Calculated properties

compound & symmetry & system & theory & result & observed \\
\hline
NaLuS$_2$ (sodium lutetium sulfide) & R-3m, No. 166 & - & DFT-PBE & min. optical phonon freq. at Γ (imag. as negative) 112.8 cm-1; average electronic part of the relative permittivity 5.231; long-wavelength refractive index n$_∞$ averaged over polarisation directions 2.287; optical birefringence (extraordinary minus ordinary) -0.320 & - \\
tetragonal zircon bismuth vanadate & - & at 3 GPa & DFT-PBEsol & min. optical phonon freq. at Γ (imag. as negative) 40.55 cm-1; average electronic part of the relative permittivity 5.908; long-wavelength refractive index n$_∞$ averaged over polarisation directions 2.431; optical birefringence (extraordinary minus ordinary) 0.367 & BiVO4 (phase not stated) at ambient pressure: refractive index 2.45 (single crystal, at 670 nm, mean refractive index) \\
TiTa & Cmmm, No. 65 & - & DFT-PBE & min. optical phonon freq. at Γ (imag. as negative) -31.70 cm-1 & - \\
beta-tungsten disilicide & - & +1% biaxial strain in the (11-20) plane & DFT-r2SCAN & min. optical phonon freq. at Γ (imag. as negative) 154.7 cm-1 & - \\
Li$_3$SbO$_4$ (lithium orthoantimonate) & I4/mmm, No. 139 & - & SevenNet-0 (machine-learned potential) & min. optical phonon freq. at Γ (imag. as negative) -132.1 cm-1 & - \\
Bi$_2$TeSe & P3m1, No. 156 & - & SevenNet-0+D3(BJ) (machine-learned potential) & min. optical phonon freq. at Γ (imag. as negative) 17.78 cm-1 & - \\
CuAu-ordered GaAlN$_2$ & P-4m2, No. 115 & - & DFT-PBEsol & min. optical phonon freq. at Γ (imag. as negative) 251.5 cm-1; average electronic part of the relative permittivity 5.186; long-wavelength refractive index n$_∞$ averaged over polarisation directions 2.277; optical birefringence (extraordinary minus ordinary) -0.004 & Al0.5Ga0.5N (alloy, P63mc): electronic permittivity 4.4 (film, in the basal plane, infrared ellipsometry) \\
MgGeO$_2$ & P4/nmm, No. 129 & - & rVV10 & min. optical phonon freq. at Γ (imag. as negative) -171.6 cm-1 & - \\